1. 1T-manganese dioxide [P-3m1, no. 164]: r2SCAN meta-GGA largest atomic magnetic moment 2.58 Bohr magnetons, magnetization 1.06 T, energetic preference for ferromagnetism over the lowest-lying alternative ordering 0.0 meV per magnetic atom [expt.: MnO2 (P42/mnm): ordered moment = 2.34 μB (for Mn)]
2. Fe2VO5 [C2/c, no. 15]: r2SCAN+U enthalpy of formation -1.96 eV atom⁻¹
3. PaPt2In [P63/mmc]: r2SCAN meta-GGA enthalpy of formation -0.91 eV atom⁻¹
4. LiCr15O16 [Pmmm, no. 47]: HSE06 hybrid DFT E_g (HSE06) 1.40 eV
5. RbHgCl3 [P4/mmm, no. 123]: HSE06 hybrid DFT calculated smallest direct band-gap energy E_g,dir 3.89 eV
6. Mn2BrCl3 [P21]: r2SCAN+U calculated band gap 3.79 eV
7. KNiPt3O8 [R-3m, no. 166]: r2SCAN+U mean atomic volume 16.1 Å³ per atom
8. Na2BaSnTe4 [I-42m]: HSEsol enthalpy of formation -1.02 eV atom⁻¹
9. CrVTe4 [P2/m, no. 10]: r2SCAN meta-GGA mean atomic volume 26.0 Å³ per atom
10. HfCo2Si2 [I4/mmm, no. 139]: r2SCAN meta-GGA enthalpy of formation -0.69 eV atom⁻¹
11. MgNiO2 [P4/mmm, no. 123]: r2SCAN+U mass per unit volume 5.20 g cm⁻³, E_compound − E_competing phases -7 meV atom⁻¹
12. Ni5O4(AsO4)2 [C2/m]: r2SCAN meta-GGA enthalpy of formation -1.15 eV atom⁻¹
13. Mg2VN3 [Cmc21, no. 36]: PBEsol, harmonic PBEsol frequency of the lowest zone-center optical mode (imaginary given as negative) 197 1/cm, GGA-PBEsol frequency of the top Gamma-point phonon excluding the LO shift 856 1/cm, minimum phonon wavenumber over wave vectors that double the unit cell (DFT-PBEsol, negative when imaginary) 96 1/cm, most negative phonon frequency (PBEsol, 0 if no imaginary modes) 0 1/cm, highest phonon frequency calculated with PBEsol 909 1/cm, average phonon frequency (PBEsol) 426 1/cm
14. Hf3Ta2Ir3C [P63/mcm, no. 193]: r2SCAN meta-GGA net spin moment 0.00 μ_B/atom
15. Cs2LiLuBi2 [P-4m2, no. 115]: r2SCAN meta-GGA mass per unit volume 6.02 g cm⁻³, E_compound − E_competing phases -41 meV atom⁻¹, cohesive energy 2.72 eV atom⁻¹
16. C10H10O2S2 [P-1, no. 2]: r2SCAN+D4 net spin moment 0.00 μ_B/atom
17. (PCl3)(P4O9) [Cm]: r2SCAN meta-GGA calculated band gap 4.99 eV
18. InS [Pnnm]: DFT (PBE) mass per unit volume 4.67 g cm⁻³, E_compound − E_competing phases 21 meV atom⁻¹, cohesive energy 3.20 eV atom⁻¹ [expt.: density = 5.18 g/cm³]
19. FeTiMoSe4 [Cm, no. 8]: r2SCAN meta-GGA enthalpy of formation -0.71 eV atom⁻¹
20. La2BrCl2 [C2/m, no. 12]: HSE06 hybrid DFT calculated band gap 0.75 eV
21. LuScNi2Sn [Pmmn]: r2SCAN meta-GGA mass per unit volume 8.48 g cm⁻³, cohesive energy 4.76 eV atom⁻¹, DOS at the Fermi level 0.60 per eV per atom
22. YMnGa [P4/nmm, no. 129]: DFT (PBE) enthalpy of formation -0.33 eV atom⁻¹
23. gallium(II) selenide (GaSe) [C2/m, no. 12]: HSE06+D3 calculated smallest direct band-gap energy E_g,dir 2.47 eV, mass per unit volume 4.73 g cm⁻³ [expt.: GaSe (hexagonal, layered): density = 5.03 g/cm³; GaSe (phase not stated): smallest direct gap = 2.02 eV (single crystal, 298 K)]
24. Ba2CoSbO6 [P4/mbm, no. 127]: r2SCAN+U enthalpy of formation -2.26 eV atom⁻¹
25. Pb2TiReO6 [Pmm2, no. 25]: r2SCAN+U mean atomic volume 12.6 Å³ per atom
26. Rb2ZrF6 [P-3m1]: HSE06 hybrid DFT calculated band gap 9.12 eV
27. GaBAs2 [I-42d, no. 122]: r2SCAN+rVV10 mass per unit volume 5.44 g cm⁻³, E_compound − E_competing phases 105 meV atom⁻¹, cohesive energy 4.04 eV atom⁻¹
28. TbHTe [P-6m2, no. 187]: G0W0@r2SCAN (remark: 4f levels left out) minimum direct gap from r²SCAN-based G₀W₀ 2.68 eV, energy of the minimum direct gap above E_g in r²SCAN-based G₀W₀ 0.08 eV
29. NH4H [F-43m]: r2SCAN meta-GGA mean atomic volume 9.3 Å³ per atom
30. Y3SbTe3 [R3m, no. 160]: HSE06 hybrid DFT calculated band gap 0.71 eV
31. beta-copper mercury iodide [I-42m, no. 121]: r2SCAN+rVV10 enthalpy of formation -0.25 eV atom⁻¹
32. InAlSi2O6 [P21, no. 4]: r2SCAN meta-GGA net spin moment 0.00 μ_B/atom